Computed values

orthorhombic Cd2 Pb1 S3 (Cmmm, no. 65), keeping the BaCd2S3 lattice by GGA-PBE -> theoretical band gap 0.0 eV
rhombohedral MgSiN2 (magnesium silicon nitride) (R3m, no. 160), +3% biaxial strain parallel to (0001), zero out-of-plane strain by HSE06@PBE -> theoretical band gap 2.4 eV; vs expt.: unstrained MgSiN2 (wurtzite-type superstructure, orthorhombic, Pna21): band gap 5.6 eV (powder, X-ray absorption and emission spectroscopy)
monoclinic Ge1 Ir8 Si7 (Cm, no. 8), keeping the Ni8GeSi7 lattice by r²SCAN -> theoretical band gap 0.0 eV
monoclinic Al1 Ga2 N3 (Cc, no. 9) by revPBE+D3(BJ) -> theoretical band gap 2.6 eV; vs expt.: Al1 Ga2 N3 (alloy, P63mc): band gap 4.09 eV (film, photoluminescence peak)
S3 Se1 W2, freestanding sheet, +1% uniaxial strain along the shortest lattice vector by HSE -> theoretical band gap 2.2 eV
trigonal S1 Se1 Zn2 (P3m1, no. 156), +1% uniaxial deformation along [0001] by HSE06@PBE -> theoretical band gap 2.4 eV
trigonal Bi1 Cl9 Cs3 Sb1 (P3m1, no. 156) by HSE06@PBE -> theoretical band gap 3.6 eV
Al6Se5S, sheet, +2% biaxial strain in its plane by HSEsol -> theoretical band gap 2.6 eV
Ge3Si (P3m1), -4.5% biaxial strain in the (0001) plane by PW91 -> theoretical band gap 0.0 eV
rhombohedral Al1 Ga1 O6 Sc2 (R3, no. 146), pressure: 7.5 GPa by GGA-PBEsol -> theoretical band gap 4.9 eV
HfPtS4 (P2/m) by HSEsol -> theoretical band gap 1.4 eV
pyrochlore lanthanum dititanate (Fd-3m, no. 227), +1.5% uniaxial deformation along [110] by GGA-PBE -> theoretical band gap 2.8 eV; vs expt.: unstrained La2Ti2O7 (P21): optical gap 4.0 eV
hexagonal diamond elemental silicon by GW (G₀W₀@PBE) -> theoretical band gap 0.9 eV; vs expt.: band gap 1.2 eV (4-layer polytype, optical transmission)
TiB (Pnma), +3% biaxial strain in the (100) plane by GGA-PBE -> theoretical band gap 0.0 eV; vs expt.: unstrained TiB (Pnma): band gap 0 eV (a metal, no gap)
high-temperature clinoenstatite (magnesium metasilicate), +2% strain along [001], no Poisson relaxation by SCAN -> theoretical band gap 5.0 eV; vs expt.: unstrained MgSiO3 (enstatite, Pbca): band gap 8.8 eV (300 K, normal-incidence specular reflectance)
monoclinic Ag1 Br4 Sb1 (P2/m, no. 10), pressure: 1 GPa by PBE0@PBE -> theoretical band gap 2.7 eV
cubic S (elemental sulfur) (Pm-3m, no. 221) by rSCAN -> theoretical band gap 0.0 eV; vs expt.: S (Fddd): band gap 2.5 eV
Mg2ZnO3 (P-3m1), +2.4% biaxial strain in the (0001) plane by GW (G₀W₀@PBE) -> theoretical band gap 5.2 eV
orthorhombic B3 In1 N4 (Amm2, no. 38) by DFT-LDA -> theoretical band gap 0.0 eV
In4 S1 Se2 Te1, freestanding sheet by DFT-LDA -> theoretical band gap 1.4 eV
In2GaAlN4 (I-4) by HSE06@PBE -> theoretical band gap 2.0 eV
TiO2 (Fd-3m) by WC -> theoretical band gap 3.4 eV; vs expt.: TiO2 (anatase, I41/amd): band gap 3.14 eV (powder, single-beam photoacoustic spectroscopy)
rhombohedral C1 Ge2 Si2 (R3m, no. 160), -3% (0001) biaxial strain by optB86b-vdW -> theoretical band gap 0.0 eV
Sr2HfSnO6 (I4/m) by PBE0 -> theoretical band gap 6.6 eV
tetragonal O6 Pb1 Sr1 Ti1 Zr1 (P4mm, no. 99) by HSE -> theoretical band gap 3.3 eV
tetragonal Ge1 O8 Si1 Zn4 (I-4, no. 82) by GGA-PBE -> theoretical band gap 2.4 eV
tetragonal O6 Sn1 Sr2 Ti1 (P4/mmm, no. 123) by r²SCANh -> theoretical band gap 3.2 eV
trigonal Al3 As2 P1 (P3m1, no. 156) by B3LYP -> theoretical band gap 2.8 eV
tetragonal LuNi2B2C (lutetium nickel borocarbide) (I4/mmm, no. 139), +1.5% uniaxial deformation along [110] by r²SCAN -> theoretical band gap 0.0 eV; vs expt.: unstrained LuNi2B2C (I4/mmm): band gap 0 eV (a metal, no gap)
BaPbTi2O6 (Pmm2) by GGA-PBE -> theoretical band gap 2.2 eV
γ''-iron mononitride, +0.8% uniaxial deformation along [110] by r²SCAN -> theoretical band gap 0.0 eV
monoclinic Ge1 O8 Si3 (C2/m, no. 12), +2.25% (010) biaxial strain by HSE -> theoretical band gap 5.3 eV